Computed values

Cs₃CuF₆ (space group P-1), at 4 GPa by HISS => magnetic moment 0.20 Bohr magnetons per atom
Cr₃S₆V (space group R-3) by HISS (remark: not the ground state) => magnetic moment 1.10 Bohr magnetons per atom [measured: V0.25Cr0.75S1.5 (alloy, R-3): saturation moment per atom 0.092 μB (5 K, SQUID)]
FeGaMnNi (space group F-43m), at 5 GPa by PBEsol+SOC => magnetic moment 1.00 Bohr magnetons per atom [measured: FeGaMnNi (F-43m) at ambient pressure: saturation moment per atom 0.8625 μB (5 K, SQUID magnetometry)]
Fe₃Se (space group Cmcm) by HSEsol => magnetic moment 2.30 Bohr magnetons per atom
dicobalt silicide (Co₂Si) (space group Fm-3m) by r2SCAN meta-GGA (remark: doubtful) => magnetic moment 0.15 Bohr magnetons per atom
Nb6Mn4CoPd (space group I4/mmm) by DFT (PBEsol) => magnetic moment 0.10 Bohr magnetons per atom
Cr₅S₄ (space group I4/m) by DFT (PBEsol) (remark: not the ground state) => magnetic moment 0.23 Bohr magnetons per atom
Ca₂F₂Fe₂OS₂ (space group I4/mmm) by DFT-LDA => magnetic moment 0.72 Bohr magnetons per atom
S₃Se₃Sn₂V (space group P3m1), at 1 GPa by HSE06 hybrid DFT => magnetic moment 0.11 Bohr magnetons per atom
AlCCo₂Fe (space group P4/mmm), +2% biaxial strain in the (100) plane, other dimensions held by WC => magnetic moment 0.23 Bohr magnetons per atom
B2 MnZn (space group Pm-3m) by DFT-LDA => magnetic moment 1.33 Bohr magnetons per atom
B₈CrV₃ (space group P6/mmm) by r2SCAN meta-GGA => magnetic moment 0.07 Bohr magnetons per atom